First-principles data

α-CsSnI3, -1.2% [111] uniaxial strain | r2SCAN meta-GGA | lattice constant a: 6.237 Å | density: 4.330 g cm⁻³ | nearest-neighbor distance averaged over all atoms: 3.372 Å | distance from cesium to the closest atom in its first coordination shell: 4.386 Å | longest Cs–X distance (X = first-shell neighbor): 4.434 Å | mean transverse strain ε_trans: 0.445 %; vs experiment: unstrained CsSnI3 (α, cubic perovskite, Pm-3m): a = 6.219 Å (high-temperature phase, stable above 426 K)
AgCuGa2Se4 (I-4), -0.75% uniaxial strain along [110] | DFT (PBEsol) | cell volume per atom: 22.8 A^3/atom
AuBr (P42/ncm) | HSE06@PBE | theoretical lowest direct bandgap: 2.406 eV
MgZn2O3 (P3m1), ε_biax = -0.75% in the (0001) plane | vdW-DF-cx | cell volume per atom: 12.0 A^3/atom
CdHgI4 (P-4m2) | PBE+D3(BJ) | lowest q = 0 optical phonon frequency ν_opt (minus sign if imaginary): 16.73 1/cm | orientationally averaged electronic relative permittivity εr,∞: 5.349
CdHgPCl (P3m1) | AM05 | cell volume per atom: 28.3 A^3/atom
YPbPS (P4/mmm), ε_biax = -3% in the (001) plane | PW91 | energy relative to the unstrained structure: 30.06 meV/atom | average in-plane stress (tensile positive): -6.918 GPa
SrCaF4 (P4/mmm) | DFT (PBEsol) | cell volume per atom: 14.6 A^3/atom
LaFeS3 (Pm-3m) | r2SCAN meta-GGA (remark: doubtful: it includes the strain energy of another functional's geometry) | heat of formation: -1.25 eV per atom
BiSbSe2Te, sheet | HSE06@PBE | electron affinity (EA): 4.44 eV
Cu3PSe4 (Pmn21), -1% biaxial strain in the (100) plane | mBJ | theoretical lowest direct bandgap: 0.631 eV; vs experiment: unstrained Cu3PSe4 (Pmn21): band gap = 1.35 eV (optical band gap)
CdZnS2 (Pmc2_1) | Stillinger-Weber (force field) (remark: without LO-TO splitting) | top zone-centre optical mode: 453 1/cm
AlBN2 (Pmm2), at 2 GPa | HSE06@PBE | theoretical lowest direct bandgap: 3.907 eV
TiVCN (P4/mmm) | DFT (PBEsol) | C13: 128.5 GPa | C33: 614.3 GPa | C44: 185.9 GPa | VRH Poisson's ratio: 0.217 | longitudinal wave velocity of the polycrystalline aggregate: 10.22 km/s | polycrystalline transverse sound velocity: 6.144 km/s
CuIn2Se3Br (P1), +2% [100] uniaxial strain | DFT (PBEsol) | theoretical lowest direct bandgap: 0.524 eV
NbMo3S4Se4 (P3m1), ε_biax = +1.5% in the (0001) plane | PBE+D3(BJ) | lattice constant a: 3.291 Å | lattice parameter c: 24.57 Å | density: 5.946 g cm⁻³ | nearest-neighbor distance averaged over all atoms: 2.481 Å | distance from niobium to the closest atom in its first coordination shell: 2.567 Å | longest Nb–X distance (X = first-shell neighbor): 2.571 Å